Computed values

We ran DFT (r2SCAN) on tetragonal BiOI and found that its lattice constant a is 4.005 Å and its lattice constant c is 9.616 Å. When BiOI (P4/nmm) is measured, a = 3.994, c = 9.149 Å (PbFCl type, 298 K).
We ran rev-vdW-DF2 on Fe2P-type Pt2Ge (space group P-62m) and found that its lattice constant a is 6.802 Å and its lattice constant c is 3.504 Å. Experimentally, it has a = 6.67, c = 3.52 Å (C22).
We ran DFT (LDA) on Cu2CoSnS4 (space group I-42m) and found that its lattice constant a is 5.262 Å and its lattice constant c is 10.353 Å. In the lab, it shows a = 5.396, c = 10.789 Å (X-ray powder diffraction).
We ran revPBE on Na2Be4(B2O5)(BO3)2 (space group P1) and found that its lattice constant a is 8.963 Å, its lattice constant b is 13.082 Å, its lattice constant c is 15.499 Å, its cell angle α is 89.98 degrees, its cell angle β is 89.97 degrees and its cell angle γ is 69.90 degrees.
We ran DFT (PBE) on orpiment (As2S3) (space group #14) (remark: it relaxed far from the starting structure) and found that its lattice constant a is 4.652 Å, its lattice constant b is 11.129 Å, its lattice constant c is 12.223 Å and its cell angle β is 112.09 degrees. Measurements on it find a = 4.263, b = 9.606, c = 12.184 Å (monoclinic alpha (orpiment), 300 K, P21/c setting, synchrotron powder XRD, on the paper's own axes).
When La5Ge3 (space group #193) is calculated with rev-vdW-DF2, the lattice constant a is 8.975 Å and the lattice constant c is 6.836 Å. Measurements on La5Ge3 (P63/mcm) find a = 8.96, c = 6.8 Å (hexagonal).
When C14 Os2La is calculated with revPBE, the lattice constant a is 5.399 Å and the lattice constant c is 9.321 Å. Experiment gives it a = 5.419, c = 9.083 Å (MgZn2 type (C14)).
We ran r²SCAN0 on Na2SO3 (space group #147) and found that its lattice constant a is 5.416 Å and its lattice constant c is 6.021 Å. In experiments on it, a = 5.451, c = 6.152 Å (hexagonal).
We ran PBE+D3 on rock-salt RbI and found that its lattice constant a is 7.322 Å. Experimentally, it has a = 7.325 Å (NaCl structure, x-ray diffraction).
When GaCl3 (space group C2/m) is calculated with rVV10, the lattice constant a is 11.874 Å, the lattice constant b is 6.781 Å, the lattice constant c is 6.889 Å and the cell angle β is 125.07 degrees.
We ran DFT (PBE) on cubic Zr3N4 and found that its lattice constant a is 6.782 Å. Measurements on it find a = 6.74 Å (diffraction).
We ran PBE+D3 on trirutile CoSb2O6 (remark: D3 may have made this false) and found that its lattice constant a is 4.695 Å and its lattice constant c is 9.489 Å. When it is measured, a = 4.65, c = 9.276 Å (trirutile).
We ran r²SCAN+D4 on ZrIrSn (space group P-62c) and found that its lattice constant a is 7.328 Å and its lattice constant c is 7.380 Å. In the lab, it shows a = 7.321, c = 7.322 Å (single crystal, single-crystal X-ray diffraction).
We ran vdW-DF2 on cerussite (PbCO3) and found that its lattice constant a is 6.338 Å, its lattice constant b is 5.315 Å and its lattice constant c is 8.684 Å. When PbCO3 (Pnma) is measured, a = 5.182, b = 8.495, c = 6.144 Å (aragonite type, single crystal, 300 K, Pmcn setting, single-crystal XRD, on the paper's own axes).
When C15 Al2Yb is calculated with DFT (r2SCAN), the lattice constant a is 7.826 Å. In the lab, Al2Yb (Fd-3m) shows a = 7.884 Å (powder XRD).
We ran BEEF-vdW on zinc-blende InSb (space group F-43m) and found that its lattice constant a is 6.696 Å. As measured, it has a = 6.48 Å (cubic).